According to r2SCAN, alpha-tin [No. 227] (-0.5% biaxial strain in the (110) plane) has an average volume per atom of 35.1 Å³/atom. When unstrained Sn (Fd-3m) is measured, the volume is 34.19 Å³/atom (diffraction).

At the MGGAC level, TaPtSi [No. 62] shows a density of electronic states g(E) within roughly 0.4 eV on either side of the Fermi level of 0.483 states/eV per atom.

According to PET-OMAD-S (machine-learned potential), Mg2CdZn2Se5 [I-4m2] has a K0 of 53 GPa.

At the r2SCAN level, GeSi3O8 [No. 65] (remark: without LO-TO splitting) shows an ω_max(Γ) of 933 1/cm.

According to optPBE-vdW, KCdSbCl6 [No. 149] (-3% biaxial strain in the (0001) plane) has a total energy per atom referenced to zero strain of 6.595 meV per atom and a mean biaxial stress (tension positive) of -1.040 GPa.

According to PBEsol, AuCu [Pm-3m] has an E_form of -0.05 eV atom⁻¹. Experiment gives AuCu (AuCu I, P4/mmm) a formation enthalpy of -17.9 kJ/mol, or -0.0929 eV/atom (298 K).

At the PET-OMAD-S (machine-learned potential) level, ZnIn4N4S [No. 160] (-2% biaxial strain in the (0001) plane) shows an average volume per atom of 15.8 Å³/atom.

At the HSE12+SOC level, Ti2TaGe3 [No. 10] shows an average volume per atom of 15.8 Å³/atom.

According to LDA, inverse Heusler Fe2CoSi [F-43m] (+1.5% biaxial strain in the (001) plane) has a density of electronic states g(E) within roughly 0.2 eV on either side of the Fermi level of 0.586 states/eV per atom, a mean Fermi velocity ⟨vF⟩ of 3.101 10⁵ m/s, a spin polarization ratio near the Fermi energy of -1.83 %, a maximum site-projected spin moment of 2.461 μ_B, a total energy per atom referenced to zero strain of 3.419 meV per atom and a mean biaxial stress (tension positive) of 3.918 GPa.

According to SevenNet-l3i5 (machine-learned potential), Cd2ZnS2Te [I-4m2] has a frequency of the lowest Γ-point optical mode (negative values denote imaginary frequencies) of 37.55 1/cm.

According to LDA, MgZn3O4 [No. 139] has an average volume per atom of 9.3 Å³/atom.

At the LC-ωPBE level, Sr2PbGeO4 [Pmm2] shows a calculated band gap of 6.55 eV.

At the r2SCAN level, FeAsTe [No. 14] shows a maximum phonon frequency at Γ (simulation cell) of 324.3 1/cm.

According to PET-MAD-S 1.6+D3(BJ) (machine-learned potential), LiLaOS [No. 129] has a lattice thermal conductivity at room temperature, averaged over x, y and z of 8.392 W m⁻¹ K⁻¹, a κph(300 K) perpendicular to the c axis of 11.37 W m⁻¹ K⁻¹, a lattice thermal conductivity in the c direction at room temperature of 2.436 W m⁻¹ K⁻¹ and a mean phonon thermal conductivity κph at room temperature, excluding phonon-isotope scattering of 8.577 W m⁻¹ K⁻¹.

According to HSE06, ZrWCoSi2 [No. 119] (-3% biaxial strain in the (110) plane) has a magnetization M of 0.51 μ_B/atom.

According to PET-OMat-S (machine-learned potential), Zr2VAl3 [No. 166] (remark: without LO-TO splitting) has an ω_max(Γ) of 442 1/cm.

At the HSE06 level, ZrSn5N8 [No. 166] shows a calculated lowest direct band-gap energy E_dir of 1.768 eV.

At the LDA level, SrMgSSe [No. 160] (remark: doubtful: it includes the strain energy of another functional's geometry) shows an E_form of -1.76 eV atom⁻¹.

At the r²SCAN+D3(BJ) level, CsKAuP [No. 40] (remark: doubtful: it includes the strain energy of another functional's geometry) shows an E_form of -0.56 eV atom⁻¹.

According to optB86b-vdW, RuAu3 [No. 65] has an average volume per atom of 16.5 Å³/atom.

At the HSE06 level, In2Si2O7 (indium disilicate) [No. 12] (+2% uniaxial strain along [001]) shows a calculated lowest direct band-gap energy E_dir of 4.794 eV, a total energy per atom referenced to zero strain of 2.386 meV per atom and a σ (uniaxial, tension positive) of 3.241 GPa.

At the HSE06 level, Sr2Mg2ZnAg3Si4 [No. 8] shows a density of electronic states g(E) within roughly 0.4 eV on either side of the Fermi level of 0.323 states/eV per atom.

According to PBEsol, BaZrP2O8 [No. 164] has a calculated lowest direct band-gap energy E_dir of 4.035 eV.

At the PBEsol level, Zn7Se2Te5 [No. 12] shows an average volume per atom of 23.6 Å³/atom.